perovskite MnVO3 in Pnma | r2SCAN+U shifted to the HSE06 gap | long-wavelength limit of the optical refractive index n∞ 2.65 | electronic dielectric constant 7.02 | RI at 589 nm 2.95 | static electronic birefringence 0.393 | birefringence at 589 nm 0.406 | direct optical absorption onset E_onset at 1 μm⁻¹ 1.60 eV
RbCu2Br3 in #63 | r2SCAN+rVV10 shifted to the HSE06 gap | long-wavelength limit of the optical refractive index n∞ 1.88 | electronic dielectric constant 3.55 | RI at 589 nm 1.93 | static electronic birefringence 0.008 | birefringence at 589 nm 0.010 | V-number 26
C5H4O2N2 in #11 | r2SCAN+rVV10 shifted to the HSE06 gap | long-wavelength limit of the optical refractive index n∞ 1.74 | electronic dielectric constant 3.03 | RI at 589 nm 1.78 | static electronic birefringence 0.396 | birefringence at 589 nm 0.427 | V-number 29
NaAgPuS3 in #11 | r2SCAN shifted to the HSE06 gap | long-wavelength limit of the optical refractive index n∞ 2.72 | electronic dielectric constant 7.37 | RI at 589 nm 2.46 | static electronic birefringence 0.762 | birefringence at 589 nm 0.323 | direct optical absorption onset E_onset at 1 μm⁻¹ 1.25 eV
C7H16N2O in P21212 | r2SCAN+rVV10 shifted to the HSE06 gap | long-wavelength limit of the optical refractive index n∞ 1.57 | electronic dielectric constant 2.46 | RI at 589 nm 1.58 | static electronic birefringence 0.037 | birefringence at 589 nm 0.038 | V-number 60
ZnMnTe2 in #160 | r2SCAN+rVV10 shifted to the HSE06 gap | long-wavelength limit of the optical refractive index n∞ 2.65 | electronic dielectric constant 7.04 | RI at 589 nm 2.94 | static electronic birefringence 0.031 | birefringence at 589 nm 0.049 | direct optical absorption onset E_onset at 1 μm⁻¹ 2.46 eV
C13H14BrN3O2 in #2 | r2SCAN+rVV10 shifted to the HSE06 gap | long-wavelength limit of the optical refractive index n∞ 1.73 | electronic dielectric constant 3.00 | RI at 589 nm 1.77 | static electronic birefringence 0.310 | birefringence at 589 nm 0.352 | V-number 26
Ca3SbP in Pmmn | r2SCAN+rVV10 shifted to the HSE06 gap | long-wavelength limit of the optical refractive index n∞ 2.89 | electronic dielectric constant 8.35 | RI at 589 nm 3.83 | static electronic birefringence 0.141 | birefringence at 589 nm 1.078 | direct optical absorption onset E_onset at 1 μm⁻¹ 1.64 eV
Ca2Pd3O8 in #12 | r2SCAN shifted to the HSE06 gap | long-wavelength limit of the optical refractive index n∞ 2.41 | electronic dielectric constant 5.81 | RI at 589 nm 2.56 | static electronic birefringence 0.224 | birefringence at 589 nm 0.254 | V-number 11
Cs2RbScBi2 in #72 | r2SCAN+rVV10 shifted to the HSE06 gap | long-wavelength limit of the optical refractive index n∞ 2.65 | electronic dielectric constant 7.02 | RI at 589 nm 3.54 | static electronic birefringence 0.213 | birefringence at 589 nm 0.543 | direct optical absorption onset E_onset at 1 μm⁻¹ 1.39 eV
RbKAu2S2 in #38 | r2SCAN+rVV10 shifted to the HSE06 gap | long-wavelength limit of the optical refractive index n∞ 2.18 | electronic dielectric constant 4.76 | RI at 589 nm 2.29 | static electronic birefringence 0.388 | birefringence at 589 nm 0.461 | V-number 14
RbAsF6 in #166 | r2SCAN shifted to the HSE06 gap | long-wavelength limit of the optical refractive index n∞ 1.40 | electronic dielectric constant 1.95 | RI at 589 nm 1.40 | static electronic birefringence 0.000 | birefringence at 589 nm 0.000 | V-number 110
Pa2N3H in C2/m | r2SCAN shifted to the HSE06 gap | long-wavelength limit of the optical refractive index n∞ 2.95 | electronic dielectric constant 8.71 | RI at 589 nm 3.23 | static electronic birefringence 0.036 | birefringence at 589 nm 0.057 | direct optical absorption onset E_onset at 1 μm⁻¹ 2.77 eV
InTa2F11 in #72 | r2SCAN shifted to the HSE06 gap | long-wavelength limit of the optical refractive index n∞ 1.57 | electronic dielectric constant 2.46 | RI at 589 nm 1.59 | static electronic birefringence 0.045 | birefringence at 589 nm 0.051 | V-number 29
Ba2CaC6O6N6 in R-3 | r2SCAN shifted to the HSE06 gap | long-wavelength limit of the optical refractive index n∞ 1.82 | electronic dielectric constant 3.32 | RI at 589 nm 1.85 | static electronic birefringence 0.315 | birefringence at 589 nm 0.342 | V-number 37
Eu2SF2 in #164 | r2SCAN shifted to the HSE06 gap | long-wavelength limit of the optical refractive index n∞ 2.14 | electronic dielectric constant 4.59 | RI at 589 nm 2.50 | static electronic birefringence 0.002 | birefringence at 589 nm 0.032 | direct optical absorption onset E_onset at 1 μm⁻¹ 2.30 eV
MgCoO(PO4) in #2 | r2SCAN+U shifted to the HSE06 gap | long-wavelength limit of the optical refractive index n∞ 1.90 | electronic dielectric constant 3.61 | RI at 589 nm 2.00 | static electronic birefringence 0.423 | birefringence at 589 nm 0.588 | direct optical absorption onset E_onset at 1 μm⁻¹ 3.02 eV
NaCuHfSe2S in #63 | r2SCAN shifted to the HSE06 gap | long-wavelength limit of the optical refractive index n∞ 2.84 | electronic dielectric constant 8.08 | RI at 589 nm 3.15 | static electronic birefringence 0.414 | birefringence at 589 nm 0.380 | direct optical absorption onset E_onset at 1 μm⁻¹ 1.37 eV
C13H21Cl2FN2Pd in #2 | r2SCAN+rVV10 shifted to the HSE06 gap | long-wavelength limit of the optical refractive index n∞ 1.73 | electronic dielectric constant 2.99 | RI at 589 nm 1.76 | static electronic birefringence 0.203 | birefringence at 589 nm 0.226 | V-number 30
BiScNpO6 in #163 | r2SCAN shifted to the HSE06 gap | long-wavelength limit of the optical refractive index n∞ 2.30 | electronic dielectric constant 5.30 | RI at 589 nm 2.42 | static electronic birefringence 0.112 | birefringence at 589 nm 0.104 | V-number 13
Ba3H5Cl in #63 | r2SCAN shifted to the HSE06 gap | long-wavelength limit of the optical refractive index n∞ 1.89 | electronic dielectric constant 3.57 | RI at 589 nm 1.95 | static electronic birefringence 0.006 | birefringence at 589 nm 0.004 | V-number 18
C8H6O2N2S4 in #2 | r2SCAN+rVV10 shifted to the HSE06 gap | long-wavelength limit of the optical refractive index n∞ 2.27 | electronic dielectric constant 5.15 | RI at 589 nm 2.69 | static electronic birefringence 1.317 | birefringence at 589 nm 2.260 | direct optical absorption onset E_onset at 1 μm⁻¹ 1.86 eV
C8H18S2Te in #15 | r2SCAN+rVV10 shifted to the HSE06 gap | long-wavelength limit of the optical refractive index n∞ 1.85 | electronic dielectric constant 3.41 | RI at 589 nm 1.91 | static electronic birefringence 0.236 | birefringence at 589 nm 0.298 | V-number 19
GeO2 in #46 | r2SCAN shifted to the HSE06 gap | long-wavelength limit of the optical refractive index n∞ 1.51 | electronic dielectric constant 2.28 | RI at 589 nm 1.52 | static electronic birefringence 0.015 | birefringence at 589 nm 0.016 | V-number 50 [experiment: GeO2 (P42/mnm): electronic permittivity = 4.1 (in the basal plane); GeO2 (amorphous): refractive index = 1.6; GeO2 (hexagonal, P3121): size of the birefringence = 0.04]
K2CeCuCl8 in #2 | r2SCAN+rVV10 shifted to the HSE06 gap | long-wavelength limit of the optical refractive index n∞ 1.81 | electronic dielectric constant 3.28 | RI at 589 nm 1.91 | static electronic birefringence 0.140 | birefringence at 589 nm 0.212 | direct optical absorption onset E_onset at 1 μm⁻¹ 2.63 eV
Cs5As2Cl2 in #64 | r2SCAN+rVV10 shifted to the HSE06 gap | long-wavelength limit of the optical refractive index n∞ 2.18 | electronic dielectric constant 4.77 | RI at 589 nm 2.15 | static electronic birefringence 0.296 | birefringence at 589 nm 0.055 | direct optical absorption onset E_onset at 1 μm⁻¹ 1.26 eV
NH4In(HPO3)2 in #186 | r2SCAN+rVV10 shifted to the HSE06 gap | long-wavelength limit of the optical refractive index n∞ 1.60 | electronic dielectric constant 2.55 | RI at 589 nm 1.61 | static electronic birefringence 0.019 | birefringence at 589 nm 0.019 | V-number 65
NaBiMgBr6 in #163 | r2SCAN shifted to the HSE06 gap+SOC | long-wavelength limit of the optical refractive index n∞ 2.07 | electronic dielectric constant 4.29 | RI at 589 nm 2.20 | static electronic birefringence 0.066 | birefringence at 589 nm 0.083 | V-number 9.8
C17H14N2O2 in P-1 | r2SCAN+rVV10 shifted to the HSE06 gap | long-wavelength limit of the optical refractive index n∞ 1.81 | electronic dielectric constant 3.27 | RI at 589 nm 1.87 | static electronic birefringence 0.281 | birefringence at 589 nm 0.312 | V-number 17
Ca3Hf3MoN8 in #166 | r2SCAN shifted to the HSE06 gap | long-wavelength limit of the optical refractive index n∞ 2.98 | electronic dielectric constant 8.85 | RI at 589 nm 3.74 | static electronic birefringence 0.400 | birefringence at 589 nm 0.634 | direct optical absorption onset E_onset at 1 μm⁻¹ 1.55 eV
Na2Pb3Br8 in #12 | r2SCAN+rVV10 shifted to the HSE06 gap | long-wavelength limit of the optical refractive index n∞ 2.04 | electronic dielectric constant 4.17 | RI at 589 nm 2.13 | static electronic birefringence 0.006 | birefringence at 589 nm 0.008 | V-number 17
Tl2BaNbBr8 in #10 | r2SCAN+rVV10 shifted to the HSE06 gap | long-wavelength limit of the optical refractive index n∞ 2.08 | electronic dielectric constant 4.35 | RI at 589 nm 2.27 | static electronic birefringence 0.235 | birefringence at 589 nm 0.439 | direct optical absorption onset E_onset at 1 μm⁻¹ 2.52 eV